{"formula": "Cs2PoI6", "sg": "Fm-3m, No. 225", "case": "(110) biaxial strain, ε∥ = +4.5%, ε⊥ = 0", "xc": "HSE", "calculated band-gap energy [eV]": 2.43}
{"formula": "W", "sg": "Fd-3m", "case": "+2.25% biaxial strain in the (001) plane, other dimensions held", "xc": "HSE", "calculated band-gap energy [eV]": 0.00, "expt.": "unstrained W (phase not stated): band gap = 0 eV (a metal, no gap)"}
{"formula": "Cs2HAuCl6", "sg": "I4/mmm, No. 139", "xc": "GGA-PBEsol", "calculated band-gap energy [eV]": 1.73}
{"formula": "Mo2Se3Te", "sg": "R3m", "xc": "r²SCAN+rVV10", "calculated band-gap energy [eV]": 0.71, "expt.": "Mo2Se3Te (alloy, P63/mmc): optical gap = 1.42 eV (1 layer, photoluminescence peak)"}